monoclinic AgCuAl2 [P2/m] was studied in PET-OMAD-S (machine-learned potential), where its isotropic shear modulus μ (Hill approximation) equals 51.46 GPa, its E_VRH equals 133.9 GPa, its Poisson's ratio (Voigt–Reuss–Hill average) equals 0.301, its longitudinal acoustic velocity (polycrystalline average) equals 5.338 km/s, its polycrystalline transverse sound velocity equals 2.847 km/s and its Debye temperature from elastic constants equals 386.2 K.

Within GFN1-xTB (tight binding), Ga2AlAs3 [I-4m2] (+2.25% uniaxial strain along [100]) is found to have a strain energy of 2.551 meV per atom and a longitudinal stress in uniaxial tension (+) or compression (−) of 1.531 GPa.

Cu3Au-type PtCu3 (+2.4% [001] uniaxial strain) was studied in RPBE, where its D(E) averaged from about 0.2 eV below to about 0.2 eV above EF equals 0.391 states/eV per atom, its average band velocity magnitude at EF equals 5.767 10⁵ m/s, its strain energy equals 2.097 meV per atom and its longitudinal stress in uniaxial tension (+) or compression (−) equals 2.110 GPa.

Within PBEsol, tetragonal ordered Ge0.75Si0.25 [P-4m2] (+1.5% [001] uniaxial strain) is found to have a volume of 22 Å3/atom.

L12 ScPt3 [Pm-3m] (+3% uniaxial strain along [001]) was studied in PBEsol, where its volume equals 16 Å3/atom. When unstrained ScPt3 (Pm-3m) is measured, the volume is 15.50 Å³/atom (diffraction).

Within GFN1-xTB (tight binding), cubic AlP (external pressure of 3 GPa) is found to have a volume of 21 Å3/atom.

tetragonal Pt2Si [I4/mmm] was studied in PBE, where its D(E) averaged from about 0.2 eV below to about 0.2 eV above EF equals 0.247 states/eV per atom and its average band velocity magnitude at EF equals 10.54 10⁵ m/s.

fluorite-type CoSi2 (-1% [110] uniaxial strain) was studied in r2SCAN, where its lowest optical phonon frequency at Γ (imaginary shown as negative) equals 334.8 cm^-1, its λep equals 0.386 and its electron mean free path at 300 K equals 11.15 nm.

rhombohedral Ti3Mo3Al2 [R32] was studied in PBEsol (remark: doubtful), where its ab-plane electron-phonon resistivity at 300 K equals 213.6 uOhm cm, its c-axis electron-phonon resistivity at 300 K equals 187.1 uOhm cm, its λep equals 1.125 and its electron mean free path at 300 K equals 0.950 nm.

Within PBEsol, hexagonal NbVN2 [P-6m2] is found to have a volume of 9 Å3/atom.

Within PBEsol, rhombohedral AlBAs2 [R3m] (under biaxial strain of +1.6% in the (0001) plane, other dimensions fixed) is found to have a theoretical direct band gap of 0.410 eV.

Ge (under biaxial strain of +1.5% in the (001) plane, other dimensions fixed) was studied in LAK, where its strain energy equals 5.030 meV per atom and its mean biaxial stress (tension positive) equals 2.103 GPa.

rock-salt LiH was studied in PBE, where its volume equals 8 Å3/atom. Measurements on LiH (Fm-3m) find a volume of 8.45 Å³/atom (diffraction).

tetragonal Mg3S2Se [I-4m2] was studied in PBE0@PBE, where its theoretical direct band gap equals 4.678 eV.

Within PET-OMat-S (machine-learned potential), GaInN2 [P-4m2] is found to have a volume of 14 Å3/atom.

Within PBEsol, tetragonal Ca2ZnN2 [I4/mmm] is found to have a volume of 16 Å3/atom. Measurements on it find a volume of 16.26 Å³/atom (diffraction).

BaMg2 [P63/mmc] was studied in LDA, where its volume equals 31 Å3/atom. Experiment gives it a volume of 34.04 Å³/atom (293 K, diffraction).

Within vdW-DF-C09, C15 CaPd2 [Fd-3m] is found to have a volume of 18 Å3/atom.

Within PBEsol, 3R-AgInO2 (under biaxial strain of +4.5% in the (0001) plane, other dimensions fixed) is found to have a strain energy of 38.78 meV per atom and a mean biaxial stress (tension positive) of 9.078 GPa.

cubic ScNi2Sn [Fm-3m] (with the lattice vectors of ScPd2Sn) was studied in LDA, where its net magnetic moment μ equals 0.0 μB/atom.

ZnSe (external pressure of 2 GPa) was studied in AM05, where its electron effective mass equals 0.10 m_0. Measurements on ZnSe (cubic, F-43m) at ambient pressure find an electron mass of 0.17 m_e.

Within PW91, CsCl-type RuTi is found to have a D(E) averaged from about 0.4 eV below to about 0.4 eV above EF of 0.302 states/eV per atom.

Within PBEsol, Ga3AlSb4 [R3m] is found to have a bulk elastic modulus of 52 GPa.

Within PET-OMAD-S (machine-learned potential), monoclinic ordered Mg0.75Zn0.25Se [Cm] is found to have an isotropic shear modulus μ (Hill approximation) of 15.04 GPa, an E_VRH of 40.92 GPa, a max. Γ phonon freq. (computed cell) of 311.7 cm^-1, a formation energy referenced to the P63mc phases of ZnSe and MgSe of 12.69 meV per atom, a Poisson's ratio (Voigt–Reuss–Hill average) of 0.361 and a longitudinal acoustic velocity (polycrystalline average) of 4.292 km/s.

Within PET-MAD-S 1.6 (machine-learned potential), hexagonal LaCuSi [P63/mmc] is found to have an enthalpy of formation of -0.7 eV per atom.

Within PBEsol, tetragonal InAl2AsSb2 [I-4m2] is found to have a crystallographic density Dx of 4.708 g/cm^3, a mean distance to the closest neighbouring atom of 2.614 Å, an a of 4.334 Å, a c lattice constant of 18.30 Å and an average distance from the In site to its 4 nearest neighbors of 2.774 Å.

Ti2InN MAX phase was studied in PBEsol, where its crystallographic density Dx equals 6.656 g/cm^3, its mean distance to the closest neighbouring atom equals 2.297 Å, its a equals 3.052 Å, its c lattice constant equals 13.89 Å and its average distance from the N site to its 6 nearest neighbors equals 2.078 Å. In the lab, Ti2InN (P63/mmc) shows a density of 6.54 g/cm³ (theoretical density from lattice parameters) and a = 3.07, c = 13.97 Å (hexagonal).

alpha-quartz SiO2 [P3121] was studied in PET-MAD-S 1.6 (machine-learned potential), where its volume equals 13 Å3/atom. Measurements on it find a volume of 12.56 Å³/atom (298 K, diffraction).

cubic VFe2Ga [Fm-3m] was studied in PBEsol, where its volume equals 11 Å3/atom.

Within PBEsol, hexagonal MgPt [P-6m2] is found to have a bulk elastic modulus of 135 GPa.

Within r2SCAN, Ta [Im-3m] (+3% biaxial strain in the (001) plane, other dimensions held) is found to have a room-temperature resistivity of 20 uOhm cm. Experimentally, unstrained Ta (Im-3m) has a resistivity of 13.5 μΩ cm (298 K).

Within PBEsol on HSE06 bands+SOC, InN (biaxially strained by +4.5% in the (0001) plane) is found to have an electron mobility averaged over all directions at 300 K of 5235 cm2/V·s, an electron mobility at 300 K averaged over directions in the strained plane of 5776 cm2/V·s, a cross-plane electron mobility (normal to the strained plane, 300 K) of 4153 cm2/V·s, a hole mobility μh at 300 K (averaged over directions) of 83.57 cm2/V·s, an average hole mobility in the strained plane at 300 K of 47.01 cm2/V·s and a mobility of holes along the normal to the strained plane at T = 300 K of 156.7 cm2/V·s. When InN (wurtzite, P63mc) is measured, the electron mobility is 3200 cm²/(V s) (298 K, low doping). When unstrained InN (wurtzite, P63mc) is measured, the hole mobility is 30 cm²/(V s) (300 K).